Calculated properties

When Ti4PdPt3Ge4 [P-43m] is calculated with PBEsol, the min. optical phonon freq. at Γ (imag. as negative) is 104.8 cm^-1.

When LaAuO₂ [R3̄m, no. 166] (+1% biaxial strain parallel to (0001)) is calculated with MACE-MPA-0 (machine-learned potential), the min. optical phonon freq. at Γ (imag. as negative) is 75.61 cm^-1.

When C15 TiCr₂ (under uniaxial strain of +1% in the [111] direction) is calculated with PET-OMat-S (machine-learned potential), the min. optical phonon freq. at Γ (imag. as negative) is 228.6 cm^-1.

When beta-Si₃N₄ [P6₃/m, no. 176] is calculated with PBEsol, the min. optical phonon freq. at Γ (imag. as negative) is 174.2 cm^-1, the mean κ_lat (T = 300 K) is 157.6 W/(m K), the basal-plane (⊥ c) lattice thermal conductivity at room temperature is 106.4 W/(m K), the lattice thermal conductivity in the c direction at room temperature is 260.1 W/(m K) and the isotropic average of the lattice thermal conductivity tensor at room temperature in the absence of isotopic disorder is 164.5 W/(m K). As measured, Si3N4 (P63/m) has a thermal conductivity of 0.3 W/(cm K) (β, ceramic, 298 K, hot-pressed), a thermal conductivity of 69 W/(m K) (in the basal plane, 300 K) and a thermal conductivity of 180 W/(m K) (β, along c, individual grain in sintered ceramic, thermoreflectance microscopy).

When NiAuIn₄ [P4/mmm, no. 123] is calculated with LDA, the min. optical phonon freq. at Γ (imag. as negative) is 80.75 cm^-1.

When Co₃Ni [Pm3̄m, no. 221] (under an applied pressure of 4.5 GPa) is calculated with LDA, the min. optical phonon freq. at Γ (imag. as negative) is 201.7 cm^-1.

When BaLuO₆I [P312, no. 149] ((0001) in-plane biaxial strain of +3%, no out-of-plane cell relaxation) is calculated with r2SCAN, the min. optical phonon freq. at Γ (imag. as negative) is 79.96 cm^-1.

We ran r2SCAN on MgHfPtZn [F4̄3m, no. 216] (-0.75% biaxial strain parallel to (001)) and found that its min. optical phonon freq. at Γ (imag. as negative) is 95.78 cm^-1.

We ran PBEsol on Cd5ZnS4Se2 [P3m1] and found that its min. optical phonon freq. at Γ (imag. as negative) is 23.74 cm^-1.

When Si4C3Ge [I-42m] (-0.5% uniaxial strain along [110]) is calculated with r2SCAN, the min. optical phonon freq. at Γ (imag. as negative) is 226.1 cm^-1.

We ran PBEsol on WPdCu [Cmcm, no. 63] and found that its min. optical phonon freq. at Γ (imag. as negative) is 77.37 cm^-1.

When Sr₂TiPbO₆ [Fm3̄m, no. 225] (fixed Ba₂TiPbO₆ cell) is calculated with r2SCAN, the min. optical phonon freq. at Γ (imag. as negative) is -152.8 cm^-1, the ε∞ (isotropic average) is 5.258, the static refractive index n(0) averaged over directions is 2.293 and the birefringence (ne − no) is 0.000.

We ran r2SCAN on Te [R3̄, no. 148] and found that its min. optical phonon freq. at Γ (imag. as negative) is 60.14 cm^-1.

When ZrPtPd₂ [P4/mmm, no. 123] is calculated with LDA, the min. optical phonon freq. at Γ (imag. as negative) is 134.5 cm^-1.

When RuIr5 [Cmmm] is calculated with r2SCAN, the min. optical phonon freq. at Γ (imag. as negative) is 126.8 cm^-1.

When Ti2WMoS2Se6 [Pmm2] (+1% biaxial strain in the (010) plane) is calculated with rVV10, the min. optical phonon freq. at Γ (imag. as negative) is 19.59 cm^-1.

When Rb₂LiAlF₆ [P3̄m1, no. 164] (-2% biaxial strain parallel to (112̄0)) is calculated with PBEsol, the min. optical phonon freq. at Γ (imag. as negative) is 45.49 cm^-1.

We ran PBEsol on CaO₂ [C2/c, no. 15] (-4.5% biaxial strain parallel to (001)) and found that its min. optical phonon freq. at Γ (imag. as negative) is 172.5 cm^-1, its mean κ_lat (T = 300 K) is 15.84 W/(m K) and its isotropic average of the lattice thermal conductivity tensor at room temperature in the absence of isotopic disorder is 16.04 W/(m K).

When CaZnSi [P6₃/mmc, no. 194] is calculated with HSE06, the min. optical phonon freq. at Γ (imag. as negative) is 95.20 cm^-1.

We ran r2SCAN on Pd₇Ga [Fm3̄m, no. 225] and found that its min. optical phonon freq. at Γ (imag. as negative) is 52.26 cm^-1, its electron-phonon coupling constant λ is 0.341 and its mean free path of electrons at room temperature is 5.295 nm.

When RbHgInF₆ [P312, no. 149] (fixed RbHgScF₆ cell) is calculated with PBEsol, the min. optical phonon freq. at Γ (imag. as negative) is 41.15 cm^-1, the ε∞ (isotropic average) is 2.269, the static refractive index n(0) averaged over directions is 1.506 and the birefringence (ne − no) is -0.107.

We ran PBEsol on Nb₅Ga [P2/m, no. 10] (under uniaxial strain of +0.75% in the [100] direction) (remark: doubtful: it relaxed to a cell whose proportions differ from the given one's by over 8%) and found that its min. optical phonon freq. at Γ (imag. as negative) is 93.21 cm^-1.

We ran HSE06 on CsLaTl₂I₆ [R3, no. 146] (fixed RbLaTl₂I₆ cell) and found that its min. optical phonon freq. at Γ (imag. as negative) is 20.74 cm^-1.

When SnCdS₂ [P3m1, no. 156] (fixed SnHgS₂ cell) is calculated with HSE06 (remark: doubtful: it relaxed to a cell whose proportions differ from the given one's by over 8%), the min. optical phonon freq. at Γ (imag. as negative) is 15.41 cm^-1.